## monoclinic NiFe [C2/m, No. 12], +1.5% uniaxial deformation along [010]
PW91 results
magnetic moment: 1.60 μB/atom
lab value: unstrained Fe0.5Ni0.5 (alloy, Fm-3m): saturation moment per atom = 1.69 μB (experimental value quoted from Swartzendruber et al.)

## cubic LaFeO3 [Pm-3m, No. 221]
HSEsol results
magnetic moment: 1.00 μB/atom
lab value: LaFeO3 (orthorhombic perovskite, Pnma): saturation moment per atom = 0.0088 μB (single crystal, in a saturating field, weak ferromagnetic moment of canted antiferromagnet)

## tetragonal IrCo2Ni [P4/mmm, No. 123]
DFT (PBEsol) results
magnetic moment: 1.08 μB/atom

## cubic Co4Al3Fe [Im-3m, No. 229]
DFT (PBE) results
magnetic moment: 0.63 μB/atom

## hexagonal Ti2Cr2AlN3 [P6_3mc, No. 186], (0001) in-plane biaxial strain of -4.5%, no out-of-plane cell relaxation
optB88-vdW results
remark: doubtful: a reported test of magnetic order or of stability may not show what is said of it
magnetic moment: 0.33 μB/atom

## AuBe5-type ZrNi5
WC results
remark: doubtful
magnetic moment: 0.07 μB/atom

## CrBr3, 2D sheet
DFT (PBEsol) results
magnetic moment: 0.75 μB/atom

## monoclinic MnSbPO5 [C2/m, No. 12]
PBE+U results
magnetic moment: 0.00 μB/atom

## O'3-NaNiO2 [C2/m]
LDA+U results
remark: not the ground state
magnetic moment: 0.00 μB/atom

## MnNiO2 [P3m1]
AM05 results
magnetic moment: 1.49 μB/atom

## Gd2GeSi [Amm2]
DFT (PBEsol) results
magnetic moment: 3.62 μB/atom

## orthorhombic Sr3VP3 [Cmce, No. 64]
DFT (PBE) results
magnetic moment: 0.14 μB/atom

## KCuVN2 [P-4m2]
DFT (PBEsol) results
magnetic moment: 0.17 μB/atom

## tetragonal RhCoPtAl3 [P4mm, No. 99]
DFT (PBEsol) results
magnetic moment: 0.10 μB/atom

## rhombohedral Bi2RuScO6 [R3, No. 146]
DFT (PBEsol) results
magnetic moment: 0.10 μB/atom

## monoclinic Rb2K2Mn2O5 [P2_1/c, No. 14]
r2SCAN meta-GGA results
magnetic moment: 0.73 μB/atom

## tetragonal Fe4STe3 [I4mm, No. 107], under 6 GPa
PBE+D3(BJ) results
magnetic moment: 0.91 μB/atom

## MnFeP2 [Cc]
DFT (PBEsol) results
magnetic moment: 0.40 μB/atom

## Rb2V2O3F2 [C2/m]
PBE+U results
magnetic moment: 0.00 μB/atom

## tetragonal Ca4Cr3O10 [I4/mmm, No. 139]
PBE+U results
magnetic moment: 0.35 μB/atom

## hexagonal CrNiAs [P-62m, No. 189], -1.2% equibiaxial strain in (0001)
DFT (PBE) results
magnetic moment: 0.98 μB/atom
lab value: unstrained CrNiAs (P-62m): saturation moment per atom = 0.3713 μB (powder, 4.2 K, SQUID magnetometry)

## Fe4AsPCl2 [P4mm], +2% biaxial strain in the (001) plane
PBE+D3(BJ) results
magnetic moment: 1.13 μB/atom

## zinc-blende VN
DFT (PBE) results
remark: not the ground state
magnetic moment: 0.36 μB/atom

## Cu3Si4O12 [Im-3]
r²SCAN+rVV10 results
magnetic moment: 0.05 μB/atom